{"formula": "HfSiO4", "sg": "Cmmm", "xc": "GGA-PBE", "theoretical smallest valence-to-conduction band gap at the same k-point [eV]": 1.802}
{"formula": "(1 0 0) HfO2 surface", "sg": "P42/nmc", "case": "16.2 Å film", "xc": "HSE06@PBE", "theoretical smallest valence-to-conduction band gap at the same k-point [eV]": 5.477, "measured": "bulk HfO2 (phase not stated): smallest direct gap = 5.9 eV"}
{"formula": "(11-20) ordered PbTe0.5S0.5 surface", "sg": "R-3m", "case": "10.9 Å film", "xc": "HSE", "theoretical smallest valence-to-conduction band gap at the same k-point [eV]": 0.780}
{"formula": "(1 1 0) 3C-SiC surface", "case": "4.6 Å film, hydrogen-capped", "xc": "GGA-PBEsol", "theoretical smallest valence-to-conduction band gap at the same k-point [eV]": 2.749, "measured": "bulk SiC (cubic, F-43m): smallest direct gap = 6.0 eV (300 K)"}
{"formula": "(0 0 1) SrCaGe surface", "sg": "Pnma", "case": "13.8 Å film", "xc": "GGA-PBE", "remark": "doubtful: the gap is so narrow that the bands may be crossed or inverted", "theoretical smallest valence-to-conduction band gap at the same k-point [eV]": 0.150}
{"formula": "ordered InSe0.5S0.5", "sg": "Pmn21", "xc": "HSE06@PBE", "theoretical smallest valence-to-conduction band gap at the same k-point [eV]": 1.985}
{"formula": "(0001) SnO2 surface", "sg": "P3221", "case": "6.4 Å film", "xc": "HSE06@PBE", "theoretical smallest valence-to-conduction band gap at the same k-point [eV]": 2.952, "measured": "bulk SnO2 (rutile, P42/mnm): band gap = 3.5 eV"}
{"formula": "PbPTe3", "sg": "R-3", "case": "nanosheet, 1 layer", "xc": "rev-vdW-DF2", "theoretical smallest valence-to-conduction band gap at the same k-point [eV]": 1.082}
{"formula": "PbBr2", "sg": "P42/mnm", "xc": "HSE06@PBE", "remark": "doubtful: the step to a band edge, which was taken from another method's bands, may not hold here", "theoretical smallest valence-to-conduction band gap at the same k-point [eV]": 3.300, "measured": "PbBr2 (Pnma): optical gap = 3.97 eV (8 K, polarized reflectance)"}
{"formula": "(11-20) ordered Cd0.5Zn0.5Te surface", "sg": "R3m", "case": "6.6 Å film", "xc": "PBE0@PBE", "theoretical smallest valence-to-conduction band gap at the same k-point [eV]": 3.086}
{"formula": "MgCdZn2Te4", "sg": "Cm", "case": "(010) surface, 8.8 Å film", "xc": "PBE0@PBE", "theoretical smallest valence-to-conduction band gap at the same k-point [eV]": 3.337}
{"formula": "(1 1 0) zincblende BN surface", "case": "5.1 Å film", "xc": "rSCAN", "theoretical smallest valence-to-conduction band gap at the same k-point [eV]": 3.929, "measured": "BN (hexagonal (h-BN), P63/mmc): smallest direct gap = 6.4 eV (film, 300 K, photocurrent spectroscopy)"}
{"formula": "(11-20) ordered Ba0.5Sr0.5FI surface", "sg": "R-3m", "case": "8.5 Å film", "xc": "GGA-PBEsol", "theoretical smallest valence-to-conduction band gap at the same k-point [eV]": 3.307}
{"formula": "(0 1 0) ZrSiN2O surface", "sg": "Cc", "case": "11.5 Å film", "xc": "HSE", "theoretical smallest valence-to-conduction band gap at the same k-point [eV]": 3.798}
{"formula": "vacancy-ordered double perovskite Cs2SnCl6", "sg": "Fm-3m", "case": "(111) surface, 11.9 Å film", "xc": "LDA", "theoretical smallest valence-to-conduction band gap at the same k-point [eV]": 2.628, "measured": "bulk Cs2SnCl6 (vacancy-ordered double perovskite, Fm-3m): band gap = 3.9 eV"}
{"formula": "(0 1 0) TeO2 surface", "sg": "P212121", "case": "7.4 Å film", "xc": "HSE06@PBE", "theoretical smallest valence-to-conduction band gap at the same k-point [eV]": 4.449, "measured": "bulk TeO2 (alpha-TeO2 (paratellurite), P41212): smallest direct gap = 3.79 eV (powder, diffuse reflectance spectroscopy)"}
{"formula": "ordered SnS1.75Se0.25", "sg": "Pm", "xc": "HSE", "theoretical smallest valence-to-conduction band gap at the same k-point [eV]": 2.108}
{"formula": "LiYNCl", "sg": "R3m", "xc": "WC", "theoretical smallest valence-to-conduction band gap at the same k-point [eV]": 3.418}
{"formula": "SnGeSeTe", "sg": "R3m", "case": "(11-20) surface, 8.5 Å film", "xc": "GGA-PBE", "theoretical smallest valence-to-conduction band gap at the same k-point [eV]": 0.845}
{"formula": "(1 0 0) ordered Ga0.5Al0.5As surface", "sg": "Pmn21", "case": "12.2 Å film", "xc": "HSE06@PBE", "theoretical smallest valence-to-conduction band gap at the same k-point [eV]": 1.642}
{"formula": "ordered W0.5Mo0.5S1.5Se0.5", "sg": "Cm", "xc": "PBE+D3(BJ)", "theoretical smallest valence-to-conduction band gap at the same k-point [eV]": 1.433}
{"formula": "(0 1 0) ordered Ga0.5Al0.5BN2 surface", "sg": "Cm", "case": "4.2 Å film", "xc": "HSE06@PBE", "theoretical smallest valence-to-conduction band gap at the same k-point [eV]": 2.684}
{"formula": "(11-20) ordered Cs0.5K0.5Br surface", "sg": "R-3m", "case": "9.9 Å film", "xc": "PBE+D3(BJ)", "theoretical smallest valence-to-conduction band gap at the same k-point [eV]": 3.814}
{"formula": "BaCdPF", "sg": "P4/nmm", "xc": "HSE", "theoretical smallest valence-to-conduction band gap at the same k-point [eV]": 1.909}